Calculated properties

With PET-OMat-S (machine-learned potential), we obtain for LaYC4 (P4/nmm) (2:2 superlattice) a shear modulus (Hill average) of 27.51 GPa, a Young's modulus (Hill average) of 75.55 GPa and a Poisson's ratio (Hill average) of 0.373.
Calculations on AgInSe2 (R-3m) with PET-OMat-S (machine-learned potential) yield an energy of formation of -0.34 eV per atom. In experiments on AgInSe2 (I-42d), the formation enthalpy is -241.8 kJ/mol.
With WC, we obtain for CaHfSb2 (R-3m) a theoretical band gap of 0.00 eV.
Calculations on LaAg2Pb2 (I4/mmm) with DFT (r2SCAN) yield a volume of 26.5 Å³ per atom.
Calculations on Mg2ZrTiO6 (R3) (1:1 superlattice) with MS-B86bl yield a mean electron mass of 2.28 electron masses.
With MACE-MPA-0 (machine-learned potential), we obtain for Zr3Ta3AlIr (R3) (1:1 superlattice) a volume of 18.7 Å³ per atom.
With MACE-MPA-0 (machine-learned potential), we obtain for CrRu2Zn2 (I4/mmm) a volume of 13.6 Å³ per atom.
With PBEsol+D3, we obtain for MgHgS2 (I-42d) a mean electron mass of 0.17 electron masses.
Calculations on TiNbCo4 (F-43m) (1 + 1 superlattice) with vdW-DF-cx yield a net moment of 0.17 μB per atom.
With MACE-MPA-0+D3(BJ) (machine-learned potential), we obtain for wurtzite InAs (P63mc) an elastic constant C44 of 19.37 GPa, a Poisson's ratio (Hill average) of 0.331, a Vickers hardness (empirical estimate) of 3.326 GPa, a longitudinal speed of sound in a polycrystal of 3.986 km/s, a transverse speed of sound in a polycrystal of 2.005 km/s and an elastic Debye temperature of 218.5 K. Measurements on InAs (F-43m) find a Poisson's ratio of 0.282 (isotropic average of measured elastic constants), a microindentation hardness of 323 kgf/mm² (load 20 g, extrapolated to crack-free impressions, PMT-3 diamond pyramid), a longitudinal speed of sound of 4.35 km/s and a transverse speed of sound of 2.35 km/s. Measurements on InAs (sphalerite, F-43m) find a Debye temperature of 249 K.
Calculations on Ti4Mo (I4/m) with PET-MAD-S 1.6 (machine-learned potential) yield an energy of formation of -0.07 eV per atom.
With DFT (r2SCAN), we obtain for VCoGe2 (P4/nmm) a volume of 13.4 Å³ per atom.
Calculations on zirconium titanate (P21/m) (4:4 superlattice) with rigid-ion Morse (force field) yield a volume of 12.4 Å³ per atom.
Calculations on a sheet of CrSCl (two layers, turned 180°, Cl over Cl) with TM yield a largest spin moment on one atom of 2.968 μB.
Calculations on Nd2MnReGe2 (P-4m2) (1:1 superlattice) with DFT (PBEsol) yield a theoretical band gap of 0.00 eV.
With PET-OMAD-S (machine-learned potential), we obtain for Ti4CdAu (P4/mmm) (1:1 superlattice) a shear modulus (Hill average) of 34.96 GPa, a Young's modulus (Hill average) of 94.55 GPa, a Poisson's ratio (Hill average) of 0.352, a longitudinal speed of sound in a polycrystal of 4.335 km/s, a transverse speed of sound in a polycrystal of 2.070 km/s and an elastic Debye temperature of 269.6 K.